Calculated properties

compound; space group; system; experimental value; method; remark; calculated band gap [eV]
ordered Mo0.25W0.75Te2; Pm, #6; -; -; HSE12s; -; 0.00
Ir2Fe; P-3m1, #164; parallel spin configuration; -; HSE; -; 0.00
MnFe; P4/mmm; -; -; DFT-LDA; doubtful; 0.00
Zn2Cd2STe3; R3m, #160; -; -; DSH; -; 1.31
Mg2CdS2Te; Cmc21; +4.5% biaxial strain in the (001) plane; -; HSE; -; 2.63
K2S3; Cmc2_1, #36; +2.4% uniaxial deformation along [100]; -; GGA-PBEsol; -; 1.23
Zn3Ni7; C2/m, #12; -; -; r²SCAN; -; 0.00
PtRu2Zr3; P4/mmm, #123; (001) plane strained biaxially by +3%; -; DFT-LDA; -; 0.00
Al2PdFe4; R-3m, #166; under 2 GPa; -; GGA-PBEsol; -; 0.00
C8H5ClN4; P-1, #2; (001) plane strained biaxially by +0.5%; -; r²SCAN+D3(BJ); -; 2.98
ZnIn2Se4; R3m; -; ZnIn2Se4 (phase not stated): band gap = 1.82 eV (one of three discrepant reported values); rev-vdW-DF2; -; 0.00
CH8N4O4S; P-1, #2; -; -; optB88-vdW; -; 5.20
IrCaO3; P6_322, #182; ε_biax = +1.5% in the (0001) plane, all other strains zero; unstrained IrCaO3 (post-perovskite, Cmcm): band gap = 0.34 eV (resistivity); r²SCAN+SOC; -; 0.00
C12H6N2O2S2; P21/c; at 4 GPa; -; HSE06+D3(BJ); -; 1.42
RuBi2TiO6; R3, #146; -; -; HSE; -; 1.98
Mg2CdZnO4; Pm; +1.6% uniaxial strain along [100], other dimensions held; -; r²SCAN; -; 1.91
Ge2Te5; C2/m, #12; -; -; WC; doubtful: it relaxed to a cell whose proportions differ from the given one's by over 8%; 0.00
Hf3SSeTe4; P3m1, #156; ε_biax = +1.6% in the (0001) plane, all other strains zero; -; r²SCAN+D3(BJ); -; 0.00
GaCuO2; Pna2_1, #33; -2.4% [001] uniaxial strain, lateral dimensions fixed; unstrained GaCuO2 (Pna21): band gap = 1.47 eV (powder, diffuse reflectance absorption edge); CAM-B3LYP; -; 4.46
AlGaSc3Sb5; Imm2, #44; -; -; HSE; -; 1.25
C12H8Br2AuN4; P-1, #2; under 2.5 GPa; -; PBEsol+D3; -; 0.00
antifluorite Rb2O; Fm-3m, #225; -; -; sX-LDA; -; 2.28
Y4Hf3Ti3O18; Cm; -; -; HSE; -; 4.11
Ru4CoCu3Al8; Amm2; -; -; optPBE-vdW; -; 0.00
Cd2Ca6N; Fm-3m, #225; -; -; HSE; -; 0.00
PtNiSi4; P2_12_12, #18; -; -; rMS-RPBEl; -; 0.00
monoclinic HfO2; P2_1/c, #14; (001) plane strained biaxially by -2.25%; unstrained HfO2 (monoclinic, P21/c): band gap = 5.7 eV; GW (G0W0 from PBE); -; 5.71
Ag5Se2Cl; C2/m; -; -; HSE; -; 1.79
C6H9FO4; P2_12_12_1, #19; -; -; revM06; -; 8.05
wurtzite ZnSe; P63mc; -; band gap = 2.79 eV (wurtzite, 0 K); optB88-vdW; -; 1.09
CTe2; Cmce, #64; -; -; PBEsol+D3; -; 1.12
ordered Ge0.5Si0.5O2; P-42_1m, #113; -; -; r²SCAN; -; 3.89